monoclinic NiVTe4 (P21/m) by DFT-PBEsol -> heat of formation -0.28 eV/atom
tetragonal BiF5 (I4/m) by HSE06@PBE -> theoretical gap between the highest occupied and lowest unoccupied levels 3.981 eV
orthorhombic CoB (Pnma), (100) facet, 5.1 Å film by rVV10 -> work function Φ 4.63 eV
tetragonal CsHF2, Cl(F) center, 1 in 16 by PBEsol0 -> theoretical largest Eg near the Fermi energy 7.898 eV, theoretical gap between the highest occupied and lowest unoccupied levels 7.898 eV
rutile TiO2 (P42/mnm), (001) facet, 7.4 Å film by PW91 -> surface energy 1.66 J/m^2 [expt.: TiO2 (rutile, P42/mnm): mean surface energy = 2.2 J/m² (surface enthalpy)]
trigonal ordered Sn0.2Si0.8C (P3m1), C(i)^{×} center, 30-atom cell by PBE+D3 -> net spin magnetisation per cell 2 Bohr magnetons, largest on-site spin moment 0.578 Bohr magnetons
rhombohedral Ga2NP (R3m), (11-20) facet, 5.3 Å film by PET-MAD-S 1.6 (machine-learned potential) -> surface energy 0.79 J/m^2
GaSb, (11-20)-cut slab, about 8 Å thick, with As for the outermost Sb by hybrid DFT (HSE06) -> E_vac − E_VBM 5.39 eV
tetragonal LiAg (P4/mmm) by revPBE -> mean density of states in a window of roughly ±0.4 eV centred on EF 0.305 states/eV per atom, Drude ħω_p (rms average over x, y and z) 7.353 eV, ab-plane unscreened plasma frequency 7.398 eV, intraband plasma energy for polarisation parallel to the c axis 7.263 eV, ρ × λ (directional average) 10.19 10⁻¹⁶ Ω m², ρ0λ within the basal plane 10.07 10⁻¹⁶ Ω m²
monoclinic In2Ga3AlN6 (Pm) by DFT (LDA) -> theoretical energy gap 0.59 eV
Ba3SrMg2P3Cl3 (Cm) by SevenNet-0 (machine-learned potential) -> heat of formation -1.44 eV/atom
rhombohedral BaTiO3 (R3m) by DFT (r2SCAN) -> a-axis lattice constant 5.680 Å, unit cell dimension c 6.993 Å [expt.: a = 5.657, c = 6.957 Å (diffraction)]
AgAl (R-3m), (10-11) surface, 10.2 Å film by EAM (force field) -> surface energy 1.05 J/m^2
ordered GaSe0.75S0.25, Se(Ga)^{×} center (site 4 of 4) in a sheet, 32-atom cell by HSE06@PBE (remark: doubtful) -> E_vac − E_VBM 5.79 eV
1T-RhTe2 (P-3m1), (10-10) surface, 16.9 Å film by DFT-PBEsol -> surface energy 0.79 J/m^2
monoclinic Hf2ZrTaSe8 (P2/m), La(Hf) center (site 2 of 2), 1 in 4 by PBE+D3(BJ) -> mean density of states in a window of roughly ±0.4 eV centred on EF 0.346 states/eV per atom
Co2CuAl (C2/c) by MACE-MPA-0 (machine-learned potential) -> lowest zone-center optical phonon frequency (negative if imaginary) 98.11 cm^-1
chalcopyrite CdGeAs2, (110) facet, 8.4 Å film by DFT (LDA) (remark: doubtful: it includes the strain energy of another functional's geometry) -> surface energy 0.66 J/m^2
monoclinic ordered TiSnS2.5Te1.5 (Pm) by LDA+SOC (remark: doubtful: the average over energy may be far from the value at the Fermi level itself, and can even change the other way) -> mean density of states in a window of roughly ±0.4 eV centred on EF 0.389 states/eV per atom
rhombohedral BaSrNF (R3m), (11-20) facet, 3.8 Å film by PBE+D4 -> theoretical smallest direct gap 0.483 eV
4H-ZnS (P63mc), Bi substituting for Zn (site 1 of 2), 1 in 16 by MACE-MPA-0 (machine-learned potential) -> substitution energy 2.50 eV
tetragonal Cs2CdF4 (I4/mmm) by SevenNet-l3i5 (machine-learned potential) -> V/N 22.3 Å³ per atom
SrInAs (P3m1) by DFT-PBEsol -> bulk modulus B0 40 GPa
Na3AgI4 (P-43m) by DFT-PBE -> crystal density 3.287 g/cm3, average nearest-neighbor distance 2.965 Å, a-axis lattice constant 7.019 Å, mean Ag–neighbor distance (4 nearest neighbors) 2.889 Å, mean Na–neighbor distance (4 nearest neighbors) 3.093 Å